DFT results

- Cs2TlIn2 (space group I4/mmm): PBE mean atomic volume 42.8 Å³ per atom
- Li2CaAs2 (space group I4/mmm): HSEsol mean atomic volume 18.6 Å³ per atom
- MnSc₂CrO₇ (space group C2/m, no. 12): r2SCAN+U mean atomic volume 10.1 Å³ per atom
- LiZn₂AlTe₄ (space group I4̄2m, no. 121): r²SCAN mean atomic volume 29.2 Å³ per atom
- RbLa₂Br₅ (space group I4/mcm, no. 140): r2SCAN+rVV10 mean atomic volume 31.2 Å³ per atom
- Pd2Ga (space group I4/mmm): r²SCAN mean atomic volume 14.5 Å³ per atom; vs experimental value: Pd2Ga (Pnma): volume = 14.43 Å³/atom (295 K, diffraction)
- Ca₅Se₄I₂ (space group P3̄m1, no. 164): r2SCAN+rVV10 mean atomic volume 29.3 Å³ per atom
- LaRh₃CdS₂ (space group R3̄m, no. 166): PBE mean atomic volume 19.9 Å³ per atom
- BiBO3 (space group Ama2): r2SCAN+rVV10 mean atomic volume 13.7 Å³ per atom; vs experimental value: BiBO3 (P21/c): volume = 13.07 Å³/atom (diffraction)
- SrGa₂S₄ (space group Fddd, no. 70): r²SCAN mean atomic volume 23.7 Å³ per atom
- ordered W₀.₅Mo₀.₅F₃ (space group P31c, no. 159): r²SCAN mean atomic volume 14.0 Å³ per atom
- ErHTe (space group P6̄m2, no. 187): r2SCAN+rVV10 mean atomic volume 18.6 Å³ per atom